Q: What does r²SCAN give for Cu2NiSiO4 (space group #10) (under uniaxial strain of +1.6% in the [001] direction, other dimensions fixed)?
A: The frequency of the lowest Γ-point optical mode (negative values denote imaginary frequencies) is 89.52 cm^-1.

Task: estimate the r²SCAN+D3(BJ)-ATM result for YHfTaO6 (space group #102).
Answer: static dielectric constant ε0 28.6

Task: estimate the PET-OMAD-S (machine-learned potential) result for Ag2HgSnS2Se2 (space group #42).
Answer: enthalpy of formation -0.22 eV per atom

Task: estimate the r²SCAN+SOC result for W2VSi2C5 (space group #156).
Answer: enthalpy of formation 0.18 eV per atom

Q: What does r²SCAN give for NbInSn (space group Cmcm)?
A: The V/N is 20.8 Å³ per atom.

Task: estimate the HSEsol result for kesterite Ag2ZnSnTe4.
Answer: electron band mass 0.09 m0

Q: What does GGA-PBEsol give for RbLiWO4 (space group #82)?
A: The V/N is 18.6 Å³ per atom.

Experimentally, CsAgBr2 (Cmcm) has a volume of 33.86 Å³/atom (diffraction).
Task: estimate the r²SCAN+D3(BJ)+SOC result for CsAgBr2 (space group #129).
Answer: V/N 35.0 Å³ per atom

Task: estimate the TPSS result for Sr2AgHg (space group #38) (remark: doubtful: it includes the strain energy of another functional's geometry).
Answer: enthalpy of formation -0.38 eV per atom

Q: What does r²SCAN give for NaAlSnTeSe3 (space group #1)?
A: The reciprocal of the direction-averaged inverse hole effective mass is 1.640 m0, the maximum zone-centre vibrational frequency of the computational cell is 376.3 cm^-1 and the formation energy referenced to the I-4 phases of NaAlSnSe4 and NaAlSnTe4 is 1.712 meV per atom.

Task: estimate the HSE12 result for TiNbRu2 (space group #123).
Answer: computed band gap 0.00 eV

Task: estimate the DFT-LDA result for CuAgSn (space group #129).
Answer: enthalpy of formation 0.12 eV per atom

Q: What does DSH give for MgZnSeTe (space group #160) (biaxial ε∥ = -0.8%, (0001) plane)?
A: The computed band gap is 2.86 eV.

Q: What does PET-MAD-S 1.6 (machine-learned potential) give for Cd7ZnSe8 (space group #156)?
A: The V/N is 28.1 Å³ per atom.

Task: estimate the LAK result for PbMg4SeTe4 (space group #139).
Answer: V/N 28.0 Å³ per atom

Task: estimate the r²SCAN+D3(BJ)-ATM result for Ca3MgRh4N4 (space group #139).
Answer: V/N 14.9 Å³ per atom

Q: What does GGA-PBEsol give for Cs2NaInH6 (space group #225) (remark: without LO-TO splitting)?
A: The highest optical phonon frequency at Γ is 1327 cm^-1.

Q: What does vdW-DF-cx give for CdCrF6 (space group R-3) (remark: doubtful: it includes the strain energy of another functional's geometry)?
A: The enthalpy of formation is -2.47 eV per atom.

In the lab, GeO2 (P3121) shows a band gap of 6.6 eV (hexagonal, quartz type).
Q: What does HSE give for α-quartz GeO2 (space group P3121)?
A: The computed band gap is 5.48 eV.

Q: What does PET-OMat-S+D3(BJ) (machine-learned potential) give for InAl2S3 (space group #12) (remark: without LO-TO splitting)?
A: The highest optical phonon frequency at Γ is 473 cm^-1.

Q: What does MACE-MPA-0 (machine-learned potential) give for RuPdGa2 (space group #225)?
A: The bulk modulus B0 is 178 GPa.

Experimentally, unstrained CoFe (Pm-3m) has a saturation moment per atom of 2.4 μB (nearly complete atomic order).
Task: estimate the r²SCAN result for B2 CoFe (space group Pm-3m) (-2% biaxial strain in the (111) plane).
Answer: magnetic moment per atom 2.39 μB per atom

Q: What does GGA-PBEsol give for TiNbZn2 (space group #123) (+2% axial strain in the [100] direction) (remark: without LO-TO splitting)?
A: The highest optical phonon frequency at Γ is 292 cm^-1.

Q: What does MACE-MPA-0 (machine-learned potential) give for Mg2GeSiP4 (space group I-4) (on the lattice of Mg2SnSiP4) (remark: without LO-TO splitting)?
A: The highest optical phonon frequency at Γ is 349 cm^-1.

Q: What does r²SCAN give for Mg2Cd3S5 (space group R-3m)?
A: The frequency of the lowest Γ-point optical mode (negative values denote imaginary frequencies) is 52.79 cm^-1, the average ε∞ is 6.423 and the long-wavelength index of refraction (isotropic average) is 2.534.

Task: estimate the HISS result for Cs2MgH4 (space group #139) (biaxially strained by +2.4% in the (100) plane, cell otherwise fixed).
Answer: computed band gap 4.32 eV

In the lab, unstrained MgTe (F-43m) shows a band gap of 3.5 eV (quoted in the Experimental column of Table 1).
Task: estimate the QSGW result for MgTe (space group F-43m) (on the lattice of MnTe).
Answer: computed band gap 4.52 eV

Q: What does N12 give for GaAl4N5 (space group #44)?
A: The enthalpy of formation is -1.09 eV per atom.

Task: estimate the HISS+SOC result for MgSnBr6 (space group #148).
Answer: computed band gap 2.72 eV

Task: estimate the r²SCAN result for Li3ClI2 (space group #44).
Answer: frequency of the lowest Γ-point optical mode (negative values denote imaginary frequencies) 45.76 cm^-1, average ε∞ 2.898 and long-wavelength index of refraction (isotropic average) 1.702

As measured, unstrained SiP (Cmc21) has a band gap of 1.71 eV.
Task: estimate the revM06 result for SiP (space group P-3m1) (-2% biaxial strain in the (0001) plane).
Answer: computed band gap 2.33 eV

Task: estimate the PET-MAD-S 1.6 (machine-learned potential) result for CaLa2SiN (space group #123).
Answer: V/N 24.0 Å³ per atom